{"formula": "triclinic Ga3AlCdZnO8", "sg": "P-1", "xc": "r2SCAN+D3(BJ)", "volume per atom [A^3/atom]": 11}
{"formula": "monoclinic Ga2NbTa3B2", "sg": "Cm", "xc": "PET-OMat-S (machine-learned potential)", "volume per atom [A^3/atom]": 15}
{"formula": "stannite-type SnZnCu2Se4", "case": "under biaxial strain of -1% in the (110) plane", "xc": "PBEsol", "remark": "without LO-TO splitting", "highest phonon wavenumber at q = 0 (without LO–TO splitting) [1/cm]": 226, "experiment": "unstrained SnZnCu2Se4 (I-4): highest zone-centre phonon 236 cm⁻¹ (powder, Raman)"}
{"formula": "orthorhombic Pd2Au3", "sg": "Immm", "xc": "HSE12", "density of electronic states g(E) within roughly 0.2 eV on either side of the Fermi level [states/eV per atom]": 0.203}
{"formula": "Ti2VB6", "sg": "P6/mmm", "xc": "r2SCAN", "bulk resistivity at room temperature [uOhm cm]": 7}
{"formula": "beta-GaSe", "sg": "P63/mmc", "case": "started as P63/mmc", "xc": "r2SCAN+D3(BJ)", "enthalpy of formation [eV atom⁻¹]": -0.7, "experiment": "GaSe (phase not stated): formation enthalpy -158.99 kJ/mol, or -0.82391 eV/atom (298 K)"}
{"formula": "PbNi2Sn2O7", "sg": "I4/mmm", "xc": "SevenNet-0 (machine-learned potential)", "remark": "not the ground state", "Hill-averaged shear modulus GH [GPa]": 60.30, "Young's modulus E in the Hill approximation [GPa]": 160.2, "elastic modulus C11 [GPa]": 264.0, "elastic modulus C12 [GPa]": 119.9, "elastic modulus C13 [GPa]": 100.3, "elastic modulus C33 [GPa]": 235.3}
{"formula": "trigonal AlAgTe2", "sg": "P3m1", "xc": "AM05", "Hill-averaged shear modulus GH [GPa]": 17.45, "Young's modulus E in the Hill approximation [GPa]": 47.37, "elastic modulus C11 [GPa]": 75.89, "elastic modulus C12 [GPa]": 40.09, "elastic modulus C13 [GPa]": 38.89, "elastic modulus C33 [GPa]": 120.5}